1. beryllium tin oxide (BeSnO₂) (I4̄2d): PBEsol ρ_calc 5.861 g/cm^3, average nearest-neighbour interatomic distance 1.861 Å, lattice constant a 5.058 Å, c-axis lattice parameter 7.076 Å, mean Sn-site bond distance (CN = 4) 2.457 Å
2. AlSe (aluminum monoselenide), two-dimensional crystal: LDA directional harmonic mean hole mass ⟨1/m_h*⟩⁻¹ 2.385 mₑ
3. BiTe (bismuth monotelluride) (P3̄m1): PBE (remark: doubtful: it includes the strain energy of another functional's geometry) heat of formation -0.19 eV/atom; vs experiment: formation enthalpy -34 kJ/mol, or -0.1762 eV/atom (298 K, EMF of concentration cells)
4. Li-Pt compound LiPt₇ (Fm3̄m): PBEsol cell volume per atom 14.5 Å^3/atom; vs experiment: volume 14.41 Å³/atom (diffraction)